C16H15 [P-1] | rVV10 (remark: without LO-TO splitting) | top zone-centre optical mode 3091 cm^-1
tetragonal Mg4RuCu3 [P4/mmm] | LDA (remark: doubtful: it includes the strain energy of another functional's geometry) | formation enthalpy 0.04 eV per atom
tetragonal Ti2WB2 [P4/mbm] | PET-MAD-S 1.6 (machine-learned potential) | elastic constant C44 158.9 GPa | VRH Poisson's ratio 0.204 | isotropic aggregate VP 6.876 km/s | transverse elastic wave velocity in the polycrystal 4.193 km/s | elastic-constant Debye temperature TD 610.2 K
tetragonal Nb5W2 [I4/mmm] | r2SCAN | cell parameter a 3.242 Å | lattice parameter c 23.03 Å | crystal density 11.42 g/cm^3 | mean NN distance 2.809 Å
C10H6S2 [P-1], at 1 GPa | LDA (remark: doubtful) | mh* (harmonic average over directions) 2.923 m_e
hexagonal MoPt3Co2 [P-6m2] | r2SCAN | net magnetic moment μ 0.79 μB/atom
Mg2MnSe3 [Imm2] | MS2 (remark: doubtful: it includes the strain energy of another functional's geometry) | formation enthalpy -1.08 eV per atom
tetragonal Fe5GaIn2 [P4/mmm], under 20 GPa | r2SCAN | near-Fermi-level density of states (DOS, window half-width ≈ 0.4 eV) 0.647 states/eV per atom | spin polarization near EF -46.45 % | highest spin moment of any atom 2.836 μ_B
monoclinic Ca3Ga4Si2 [C2/m] | PET-OMat-S (machine-learned potential) | atomic volume 22.4 Å³ per atom
MgZrZn [P4/nmm] | r2SCAN | formation enthalpy -0.14 eV per atom
trigonal Ba3Au2Zn2P4 [P-3m1] | r2SCAN | atomic volume 24.3 Å³ per atom
fcc Ar [Fm-3m] | r²SCAN+D3(BJ) | atomic volume 37.1 Å³ per atom
triclinic Zn2SnGeAsSb3 [P1], under 1 GPa | r2SCAN | computed smallest valence-to-conduction band gap at the same k-point 0.264 eV
triclinic C17H22B10 [P-1] | HSE06+D3 | atomic volume 9.2 Å³ per atom [expt.: volume 9.63 Å³/atom (293 K, diffraction)]
monoclinic SbAs3Se6 [P2_1/m] | GLLB-SC | computed Eg 1.02 eV
monoclinic LaZnHfAs3 [P2_1/m] | PET-MAD-S 1.6 (machine-learned potential) | atomic volume 23.0 Å³ per atom
alpha-SnSe [Pnma] | r²SCAN+rVV10 | cell parameter a 11.60 Å | unit-cell parameter b 4.131 Å | lattice parameter c 4.573 Å | crystal density 5.995 g/cm^3 | mean NN distance 2.755 Å | shortest Se nearest-neighbour distance 2.755 Å [expt.: a = 11.497, b = 4.151, c = 4.452 Å (powder XRD, on the paper's own axes), density 6.18 g/cm³ (orthorhombic distorted rock salt, 300 K)]
trigonal In2GaSe2S [P3m1] | r²SCAN+D4 (remark: doubtful: it includes the strain energy of another functional's geometry) | formation enthalpy -0.68 eV per atom
tetragonal SrAuO2 [P4/mmm] | PBEsol | elastic constant C33 131.5 GPa | elastic constant C44 25.78 GPa | VRH Poisson's ratio 0.315 | isotropic aggregate VP 4.452 km/s | transverse elastic wave velocity in the polycrystal 2.314 km/s | elastic-constant Debye temperature TD 313.7 K
monoclinic TaNb3N4 [Cm] | r2SCAN | crystal density 10.05 g/cm^3 | mean NN distance 2.202 Å
rhombohedral Mg2Hg2S3Se [R3m] | SCAN+rVV10 | photon energy at which the absorption coefficient reaches 10 μm⁻¹ 2.365 eV | reflectivity at 589 nm 21.06 % | index of refraction at 589 nm 2.651 | optical extinction coefficient at a wavelength of 589 nm 0.321 | index of refraction at 193 nm 2.399 | optical extinction coefficient at a wavelength of 193 nm 1.460
cubic PbTaO3 [Pm-3m] | HSE06 (remark: doubtful: it includes the strain energy of another functional's geometry) | formation enthalpy -2.04 eV per atom
C26H17F2NO4 [P-1], at 6 GPa | HSE06+D3(BJ) (remark: doubtful: the cell isn't fully relaxed) | atomic volume 7.8 Å³ per atom [expt.: C26H17F2NO4 (P-1) at ambient pressure: volume 10.11 Å³/atom (173 K, diffraction)]
orthorhombic RbPaF6 [Cmme], under 7.5 GPa | rVV10 (remark: doubtful) | mh* (harmonic average over directions) 4.387 m_e
cubic Ni2GaS4 [Fd-3m] | OFR2 | atomic volume 16.2 Å³ per atom
monoclinic C7H5IO2 [P2_1] | r²SCAN+rVV10+SOC (remark: doubtful) | mh* (harmonic average over directions) 1.847 m_e
orthorhombic Zn2Cd2SSeTe2 [Amm2], biaxial ε∥ = -1.6%, (001) plane | PBEsol | atomic volume 26.7 Å³ per atom
triclinic SrVSbO6 [P-1], P-1 ordering, 67% unlike pairs | r2SCAN | photon energy at which the absorption coefficient reaches 10 μm⁻¹ 2.910 eV | reflectivity at 589 nm 16.33 % | index of refraction at 589 nm 2.357 | optical extinction coefficient at a wavelength of 589 nm 0.007 | index of refraction at 193 nm 1.894
tetragonal CdSn4S5 [I4/mmm] | PET-MAD-S 1.6 (machine-learned potential) (remark: without LO-TO splitting) | top zone-centre optical mode 275 cm^-1
orthorhombic Be8Ta3Ti [Fmmm] | HSE06 | formation enthalpy -0.24 eV per atom
monoclinic LiBi4Ta3O14 [C2/c] | r²SCAN+D3(BJ) | lowest optical-branch frequency at the BZ center (negative for an imaginary mode) 47.18 cm^-1 | average high-frequency dielectric constant 5.516 | directionally averaged long-wavelength refractive index 2.349
trigonal TiNi2Si6 [P-3m1], biaxial ε∥ = -1%, (0001) plane | PBEsol | atomic volume 13.8 Å³ per atom